{"compound": "CoFeBaAs₂", "space_group": "No. 119", "method": "DFT-PBE", "lattice parameter a [Å]": 3.921, "lattice parameter c [Å]": 12.91, "ρ [g/cm3]": 6.726, "mean distance to the closest neighbouring atom [Å]": 2.541, "shortest As–X distance (X in the first shell) [Å]": 2.324, "first-shell As bond distance (max.) [Å]": 2.324}
{"compound": "LiBGeO₄", "space_group": "No. 82", "method": "DFT-PBE", "lattice parameter a [Å]": 4.551, "lattice parameter c [Å]": 6.989, "ρ [g/cm3]": 3.542, "mean distance to the closest neighbouring atom [Å]": 1.603, "shortest B–X distance (X in the first shell) [Å]": 1.485, "first-shell B bond distance (max.) [Å]": 1.485, "measured": "a = 4.502, c = 6.901 Å (single crystal, single-crystal XRD)"}
{"compound": "CdSnTe₂", "space_group": "No. 187", "system": "at 4 gigapascals", "method": "rev-vdW-DF2", "lattice parameter a [Å]": 4.228, "lattice parameter c [Å]": 16.67, "ρ [g/cm3]": 6.258, "mean distance to the closest neighbouring atom [Å]": 2.831, "shortest Sn–X distance (X in the first shell) [Å]": 2.937, "first-shell Sn bond distance (max.) [Å]": 2.937}
{"compound": "Ga₃In₅O₁₂", "space_group": "No. 1", "method": "DFT-PBE", "lattice parameter a [Å]": 5.373, "unit-cell parameter b [Å]": 5.486, "lattice parameter c [Å]": 7.862, "ρ [g/cm3]": 6.989, "mean distance to the closest neighbouring atom [Å]": 2.040, "shortest In–X distance (X in the first shell) [Å]": 2.137}
{"compound": "Hf₂LaKO₆", "space_group": "No. 38", "method": "DFT-PBEsol", "lattice parameter a [Å]": 8.219, "unit-cell parameter b [Å]": 5.742, "lattice parameter c [Å]": 5.769, "ρ [g/cm3]": 7.696, "mean distance to the closest neighbouring atom [Å]": 2.173}
{"compound": "cubic perovskite CsCdF3", "space_group": "Pm-3m", "system": "+1% biaxial strain in the (111) plane", "method": "DFT-PBE", "lattice parameter a [Å]": 4.575, "ρ [g/cm3]": 5.245, "mean distance to the closest neighbouring atom [Å]": 2.473, "shortest Cd–X distance (X in the first shell) [Å]": 2.287, "first-shell Cd bond distance (max.) [Å]": 2.287, "lattice strain Δd/d0 of the (111) planes [%]": -0.969, "measured": "unstrained CsCdF3 (Pm-3m): a = 4.465 Å (295 K, X-ray diffraction); unstrained CsCdF3 (perovskite (cubic), Pm-3m): density = 5.639 g/cm³ (298 K, X-ray)"}
{"compound": "Al₅Ti₃", "space_group": "No. 47", "method": "DFT-r2SCAN", "lattice parameter a [Å]": 3.901, "unit-cell parameter b [Å]": 4.020, "lattice parameter c [Å]": 8.070, "ρ [g/cm3]": 3.654, "mean distance to the closest neighbouring atom [Å]": 2.752, "shortest Ti–X distance (X in the first shell) [Å]": 2.721}
{"compound": "Ta2NbSi6", "space_group": "C222", "system": "+1% biaxial strain in the (001) plane", "method": "DFT-r2SCAN", "lattice parameter a [Å]": 4.833, "unit-cell parameter b [Å]": 8.372, "lattice parameter c [Å]": 6.540, "ρ [g/cm3]": 7.822, "mean distance to the closest neighbouring atom [Å]": 2.569, "shortest Si–X distance (X in the first shell) [Å]": 2.550}